Measurements on Bi2SeO5 (Aem2) find a = 11.425, b = 16.244, c = 5.487 Å (293 K, diffraction, on the paper's own axes). According to r2SCAN+D3(BJ), α-Bi$_2$SeO$_5$ ((010)-plane biaxial strain: +3%) has an a-axis lattice constant of 11.70 Å, a lattice constant b of 15.94 Å, a c lattice constant of 5.644 Å, a calculated density of 7.281 g cm⁻³, a mean nearest-neighbor separation of 1.927 Å and a minimum distance from Se to its nearest neighbors of 1.701 Å.
According to PBEsol, Hf$_5$Al intermetallic [P$\bar{6}$2m] (remark: without LO-TO splitting) has an ω$_{max}$(Γ) of 263 cm^-1.
At the r2SCAN+D3(BJ) level, C$_{18}$H$_8$N$_4$O$_2$ [C2/m] (-2% [100] uniaxial strain) (remark: doubtful) shows a directionally averaged hole effective mass (harmonic mean) of 1.903 m_0.
At the r2SCAN+rVV10 level, the yttrium copper germanide Y$_3$Cu$_4$Ge$_4$ [Immm] shows a near-Fermi-level density of states (DOS, window half-width ≈ 0.4 eV) of 0.218 states/eV per atom.
At the rev-vdW-DF2 level, ZrSnSSe$_3$ [Cm] ((100)-plane biaxial strain: +1.6%) shows a near-Fermi-level density of states (DOS, window half-width ≈ 0.2 eV) of 0.287 states/eV per atom, a strain energy of 3.976 meV per atom and a mean in-plane stress σ$_∥$ (positive = tensile) of 1.456 GPa.
At the BEEF-vdW level, W$_2$Mo$_2$S$_5$Te$_3$ [P3m1] (-0.8% [11$\bar{2}$0] uniaxial strain) shows a volume per atom of 22 Å3/atom.
At the PET-OMat-S (machine-learned potential) level, CoNi$_2$Sn intermetallic [P4/mmm] (remark: without LO-TO splitting) shows an ω$_{max}$(Γ) of 258 cm^-1.
According to MACE-MPA-0 (machine-learned potential), IrCo$_4$Pt$_2$ intermetallic [R3m] has a formation enthalpy of 0.0 eV/atom.
According to LDA, Ga$_3$B$_5$N$_6$Sb$_2$ [Pm] (using the Al$_3$B$_5$N$_6$Sb$_2$ cell parameters) (remark: doubtful: a control may not isolate what it is meant to, or may not be quite as described) has a near-Fermi-level density of states (DOS, window half-width ≈ 0.4 eV) of 0.131 states/eV per atom.
According to rev-vdW-DF2, the sodium lanthanum titanium oxide NaLaTi$_2$O$_6$ [P4/mmm] ((100) plane strained biaxially by +2%, remaining dimensions unchanged) has a theoretical direct band gap of 2.084 eV.
According to GLLB-SC, BaBiSe2F [P4/nmm] (+1.5% uniaxial strain along [110]) has a conduction-band effective mass of 0.18 m_0.
At the MACE-MPA-0 (machine-learned potential) level, the beryllium mercury zinc sulfide Be$_2$HgZnS$_4$ [Cm] shows a lowest zone-center optical phonon frequency (negative if imaginary) of 41.72 cm^-1.
In the lab, unstrained ScSi (Cmcm) shows a band gap of 0 eV (metallic, no gap). According to WC, CrB-type ScSi ((100)-plane biaxial strain: +1%) has a theoretical band-gap energy of 0.0 eV.
At the r2SCAN+rVV10 level, WPt$_2$Se$_3$Te$_3$ [Cm] (under 4 GPa pressure) shows a volume per atom of 22 Å3/atom.
At the LDA level, the magnesium zinc oxide Mg$_2$ZnO$_3$ [P2$_1$/m] shows a theoretical direct band gap of 2.840 eV.
According to HSE06, 4H-Ge [P63/mmc] has a theoretical band-gap energy of 0.5 eV.
At the PBEsol level, MoWN4 [P-6m2] shows a volume per atom of 9 Å3/atom.
At the PBEsol level, Pb$_2$Cd$_4$Se$_3$Te$_3$ [Cm] (under 3 GPa pressure) shows a volume per atom of 29 Å3/atom.
Experiment gives C4H4GaI3N2 (P-1) a = 7.149, b = 9.399, c = 9.517 Å (single crystal, 123 K, single-crystal X-ray diffraction, on the paper's own axes). According to r2SCAN+D3(BJ), C$_4$H$_4$GaI$_3$N$_2$ [P$\bar{1}$] (under 6 GPa pressure) has an a-axis lattice constant of 6.567 Å, a lattice constant b of 8.626 Å, a c lattice constant of 8.591 Å, a calculated density of 4.209 g cm⁻³, a mean nearest-neighbor separation of 1.479 Å and a minimum distance from N to its nearest neighbors of 1.326 Å.
At the TM level, ScIn4 [P21/m] shows a near-Fermi-level density of states (DOS, window half-width ≈ 0.2 eV) of 0.461 states/eV per atom.
At the r²SCAN level, W$_5$SiN$_6$ [P3m1] shows a formation enthalpy of -0.3 eV/atom.
According to PBEsol, the magnesium iron cobalt carbide Mg$_6$FeCoC$_8$ [P$\bar{1}$] has a volume per atom of 11 Å3/atom.
According to SOGGA, TlSe-type InGaTe$_2$ [I4/mcm] ((100) plane strained biaxially by -3%, remaining dimensions unchanged) has a strain energy of 15.61 meV per atom and a mean in-plane stress σ$_∥$ (positive = tensile) of -3.194 GPa.
At the PBE0@PBE level, the magnesium zinc selenide MgZnSe$_2$ [P3m1] shows a theoretical band-gap energy of 3.4 eV.